Calculated properties

Ca$_{2}$Ni$_{3}$As (calcium nickel arsenide) (R$\bar{3}$m) by vdW-DF2 -> atomic volume 18 Å^3/atom
Sn$_{3}$PbTe$_{4}$ (tin lead telluride) (Pm$\bar{3}$m), at 1.5 GPa by HSE06 -> atomic volume 32 Å^3/atom
ordered Ta$_{0.5}$Nb$_{0.5}$As (Imm2), -1.2% biaxial strain in the (001) plane by r2SCAN -> atomic volume 17 Å^3/atom
intermetallic CaYZn$_{2}$Ga$_{4}$ (Amm2) by PET-MAD-S 1.6 (machine-learned potential) -> atomic volume 19 Å^3/atom
intermetallic RuBi$_{2}$ (C2/m) by LDA -> atomic volume 24 Å^3/atom
intermetallic Co$_{2}$IrNi$_{3}$Ga$_{2}$ (P$\bar{4}$m2) by PBEsol -> atomic volume 12 Å^3/atom
intermetallic FeAl (Pnma) by PBEsol -> atomic volume 12 Å^3/atom [measured: FeAl (Pm-3m): volume 12.32 Å³/atom (diffraction)]
ordered Ta$_{0.3}$Nb$_{0.7}$ (C2/m) by PET-MAD-S 1.6 (machine-learned potential) -> atomic volume 18 Å^3/atom